DFT results

With PBEsol, we obtain for Co3Hf6NiSi6 in Cm an E_form of -0.92 eV atom⁻¹.
With PET-MAD-S 1.6 (machine-learned potential), we obtain for Ca3SnTe4 in Pm-3m an E_form of -1.52 eV atom⁻¹.
Calculations on Hg3Mg3S5Se in P31m with PBEsol yield an E_form of -0.77 eV atom⁻¹.
Calculations on WMoTe4 in P-6m2 with rev-vdW-DF2 yield an E_form of -0.15 eV atom⁻¹.
Calculations on BrCa2Cl3 in Pm with PET-OMat-S (machine-learned potential) yield an E_form of -2.49 eV atom⁻¹.
With PBEsol, we obtain for rocksalt lead monotelluride in Fm-3m an E_form of -0.38 eV atom⁻¹. Experiment gives it a formation enthalpy of -73.2 kJ/mol (B1, 298 K).
Calculations on hexagonal trisodium bismuthide in P6_3/mmc with PET-OMAD-S (machine-learned potential) yield an E_form of -0.39 eV atom⁻¹. In the lab, Na3Bi (P63/mmc) shows a formation enthalpy of -190.5 kJ/mol, or -0.4936 eV/atom.
Calculations on Pb3Zn in Pm-3m with MACE-MPA-0 (machine-learned potential) yield an E_form of 0.13 eV atom⁻¹.
Calculations on a nanosheet of ClINi in R3m (1-layer) with PET-OMat-S+D3(BJ) (machine-learned potential) yield an E_form of -0.52 eV atom⁻¹.
Calculations on Hf5N5SO in Cm with SCAN (remark: doubtful: it includes the strain energy of another functional's geometry) yield an E_form of -2.08 eV atom⁻¹.
With RPBE, we obtain for Y3Sc4N7 in R3m (remark: doubtful: it includes the strain energy of another functional's geometry) an E_form of -1.83 eV atom⁻¹.
Calculations on 1T-platinum ditelluride with PBE yield an E_form of -0.40 eV atom⁻¹. As measured, PtTe2 (P-3m1) has a formation enthalpy of -81 kJ/mol (powder, 298.15 K, calorimetry).
Calculations on a nanosheet of HSi3 in P-3m1 (1-layer) with LAK (remark: doubtful: it includes the strain energy of another functional's geometry) yield an E_form of 0.02 eV atom⁻¹.
With LDA, we obtain for C2TaY in R-3m an E_form of -0.58 eV atom⁻¹.
Calculations on N2OTi2 in Cmc2_1 with MACE-MPA-0+D3(BJ) (machine-learned potential) yield an E_form of -1.86 eV atom⁻¹.
With r2SCAN, we obtain for B2FeTi in Pmn2_1 (remark: not the ground state; doubtful: it includes the strain energy of another functional's geometry) an E_form of -0.59 eV atom⁻¹.
Calculations on Cd2Hg2MgSe8Zn3 in Cm with PBE yield an E_form of -0.62 eV atom⁻¹.
With PBEsol, we obtain for HfMo2O8Ti in P2/m an E_form of -2.57 eV atom⁻¹.
With PBE+D3(BJ), we obtain for PbSSeZn in P3m1 an E_form of -0.49 eV atom⁻¹.
Calculations on AuAg in R-3m with PBE yield an E_form of -0.03 eV atom⁻¹. When Ag0.5Au0.5 (alloy, Fm-3m) is measured, the formation enthalpy is -0.95 kcal/mol, or -0.0412 eV/atom (solid solution).
With PET-MAD-S 1.6 (machine-learned potential), we obtain for rocksalt lithium chloride an E_form of -2.08 eV atom⁻¹. When it is measured, the formation enthalpy is -408.5 kJ/mol, or -2.117 eV/atom (compiled standard enthalpy).
Calculations on N2ScTi in Pmmn with AM05 (remark: doubtful: it includes the strain energy of another functional's geometry) yield an E_form of -1.90 eV atom⁻¹.
With r2SCAN, we obtain for Ge2LaTi in Cmcm (remark: doubtful: it includes the strain energy of another functional's geometry) an E_form of -0.75 eV atom⁻¹.
With SevenNet-0 (machine-learned potential), we obtain for NbWS4 in Cm (remark: doubtful: it includes the strain energy of another functional's geometry) an E_form of -0.91 eV atom⁻¹.